Calculated properties

compound	symmetry	case	method	remark	result	observed
VNiIrPt	Pmmm	-	DFT-PBEsol	-	density of states within about 0.2 eV of the Fermi level 1.085 states/eV per atom; mean Fermi velocity 2.297 10⁵ m/s; spin polarisation near the Fermi level 31.79 %; shear modulus (Hill average) 141.3 GPa; Young's modulus (Hill average) 364.2 GPa; largest spin moment on one atom 0.402 μB	-
MgAuCuGa	F-43m	-	DFT-r2SCAN	-	formation energy -0.2 eV per atom	-
ZrNbFe2	P4/mmm	-	PBEsol+DMFT	-	largest lasting moment of a d shell in the paramagnet 0.711 μB; largest instantaneous moment of a d shell 1.854 μB; mass enhancement of the quasiparticles 2.049	-
BaCrF6	R-3m	-	DFT-PBEsol	-	lowest optical phonon at the zone centre (negative if imaginary) 15.27 cm⁻¹	-
2H-ScCuO2	P6_3/mmc	under uniaxial strain of -1% in the [1-100] direction	DFT-PBEsol	-	volume 12 Å³ per atom	unstrained ScCuO2 (P63/mmc): volume 12.78 Å³/atom (200 K, diffraction)
InGa3P3As	R3m	-0.5% biaxial strain in the (0001) plane	DFT-HSE06	-	lowest optical phonon at the zone centre (negative if imaginary) 47.79 cm⁻¹	-
Hf2TaCN2	I4mm	lattice fixed to that of Hf2ZrCN2	LDA (VWN)	-	density of states within about 0.2 eV of the Fermi level 0.286 states/eV per atom	-
ZrCu2Si2	I4/mmm	-	PET-OMat-S (machine-learned potential)	-	shear modulus (Hill average) 70.42 GPa; Young's modulus (Hill average) 181.3 GPa; elastic constant C11 217.2 GPa; elastic constant C12 102.0 GPa; elastic constant C13 101.6 GPa; elastic constant C33 233.6 GPa	-
L12 TiIr3	Pm-3m	at 20 GPa	DFT (LDA)	-	lowest optical phonon at the zone centre (negative if imaginary) 152.1 cm⁻¹	-
SnSiO3	R-3	lattice fixed to that of ZnSiO3	MS2	doubtful: a control may not isolate what it is meant to, or may not be quite as described	theoretical smallest direct gap 0.927 eV	-
ZnGaAlS2O2	C2	-	DFT-PBEsol	without LO-TO splitting	highest zone-center phonon 686 cm⁻¹	-
Pd2In3	P-3m1	under uniaxial strain of +2.4% in the [0001] direction	DFT-HSE06	-	lowest optical phonon at the zone centre (negative if imaginary) 88.96 cm⁻¹	-
NiS	Fm-3m	-	DFT-PBEsol	-	density 5.967 g/cm³; mean distance to the nearest neighbour 2.329 Å; lattice constant a 4.657 Å; mean distance from the Ni site to its 6 nearest neighbours 2.329 Å	NiS (millerite, R3m): density 5.25 g/cm³
Ta2Rh2In	I4/mmm	-	r²SCAN+SOC	-	density of states within about 0.2 eV of the Fermi level 0.688 states/eV per atom	-
Al2B3P5	Imm2	-	SCAN0	-	theoretical smallest direct gap 1.773 eV	-
Sc6BCSn2	Fm-3m	-	DFT-r2SCAN	-	density 4.550 g/cm³; mean distance to the nearest neighbour 2.470 Å; lattice constant a 9.180 Å; mean distance from B to its 6 nearest neighbours 2.320 Å; mean distance from C to its 6 nearest neighbours 2.270 Å	-